Simulation summary

Calculations on K2AgCoF6 (Fm-3m) with PBEsol yield a DOS within ~0.2 eV of E_F of 0.980 states/eV per atom, a spin polarization near E_F of -70.79 % and a largest single-site spin moment (m_max) of 2.746 μ_B.

Calculations on InGa2AlAs4 (Cm, monoclinic) (at the lattice parameters of InGa2AlP4) with PBE yield a CBM effective mass of 0.08 m0.

Calculations on LaPd2Ge2 (I4/mmm) (at 6 GPa) with LDA yield a calculated bandgap energy of 0.0 eV. As measured, LaPd2Ge2 (I4/mmm) at ambient pressure has a band gap of 0 eV (a metal, no gap).

With rSCAN, we obtain for MnCoGa2 (Fm-3m, cubic) a calculated bandgap energy of 0.0 eV.

Calculations on loellingite FeAs2 with HSE06 yield a calculated E_g^dir of 1.588 eV.

With PET-MAD-S 1.6+D3(BJ) (machine-learned potential), we obtain for Sn4S7Se (P3m1, trigonal) (ε_biax = -1.2% in the (0001) plane) a volume per atom of 23 Å^3/atom.

With PBEsol, we obtain for SrCd3F8 (Pm-3m, cubic) a calculated bandgap energy of 3.4 eV.

With RPBE, we obtain for PbGeSSe (Pmn21, orthorhombic) (remark: doubtful: it includes the strain energy of another functional's geometry) a formation energy of -0.3 eV atom⁻¹.

With PET-OMat-S (machine-learned potential), we obtain for LaIrSi3 (I4mm, tetragonal) (ε_biax = -3% in the (001) plane) a lowest zone-center optical phonon frequency (negative if imaginary) of 119.3 cm-1.

With PBEsol, we obtain for W4GaS8 (F-43m, cubic) (+1.5% biaxial strain in (001), no Poisson relaxation) a calculated bandgap energy of 0.0 eV.

Calculations on In6N5As (Cm, monoclinic) with PET-MAD-S 1.6 (machine-learned potential) yield a B_0 of 115 GPa.

Calculations on HfTiN (Cmmm) (-3% biaxial strain in the (010) plane) with PET-OMat-S (machine-learned potential) yield an E_strain of 32.48 meV per atom and a ⟨σ_∥⟩ (tension positive) of -12.97 GPa.

Calculations on Sn3SiO8 (Pmmm, orthorhombic) with rigid-ion Morse (force field) yield a volume per atom of 11 Å^3/atom.

Calculations on PdAg3Au2Sn2 (Pm, monoclinic) (at the lattice parameters of PdAg3Cu2Sn2) with PBE yield an average nearest-neighbor distance ⟨d_NN⟩ of 2.849 Å and a mean distance between the gold site and the 12 closest atoms of 2.913 Å.

With LDA, we obtain for PbHfCSn (P3m1) a volume per atom of 22 Å^3/atom.

With PBE, we obtain for BaSnTi2O6 (Pmm2, orthorhombic) a formation energy of -2.7 eV atom⁻¹.

Calculations on BaCaTi2O6 (P4/mmm, tetragonal) (+3% biaxial strain in (001), no Poisson relaxation) with CHGNet 0.3.0+D3(BJ) (machine-learned potential) yield an E_strain of 25.60 meV per atom and a ⟨σ_∥⟩ (tension positive) of 10.58 GPa.

With PBEsol, we obtain for an isolated sheet of SbVSe4 (in-plane uniaxial ε = -1.6%, ⊥ shortest lattice translation) a WF of 5.2 eV.

Calculations on Pb2BiTaO6 (Amm2) with PBE yield a calculated bandgap energy of 1.5 eV.

With PET-OMAD-S (machine-learned potential), we obtain for Na5Cl3I2 (C2/m, monoclinic) (ε_biax = -1% in the (001) plane) an E_strain of 0.690 meV per atom and a ⟨σ_∥⟩ (tension positive) of -0.391 GPa.

With SevenNet-0+D3(BJ) (machine-learned potential), we obtain for 1T-HfSe2 (remark: without LO-TO splitting) a maximum zone-center phonon frequency (no LO-TO splitting) of 204 cm-1.

With PBE, we obtain for Pt2Sn3 (P63/mmc, hexagonal) a theoretical density of 11.10 g/cm³, an average nearest-neighbor distance ⟨d_NN⟩ of 2.760 Å, a lattice parameter along the a axis of 4.420 Å, a unit-cell parameter c of 13.20 Å and an average distance from the Sn site to its first coordination shell of 2.821 Å. As measured, Pt2Sn3 (P63/mmc) has a = 4.334, c = 12.96 Å (hexagonal, X-ray diffraction).

Calculations on InGaBi2 (P-4m2, tetragonal) with r²SCAN (remark: doubtful) yield a DOS within ~0.2 eV of E_F of 0.058 states/eV per atom.

Calculations on Ge (R-3, rhombohedral) (at 8 gigapascals) with CHGNet 0.3.0 (machine-learned potential) yield an enthalpy difference with respect to the cubic diamond structure of -107.8 meV per atom.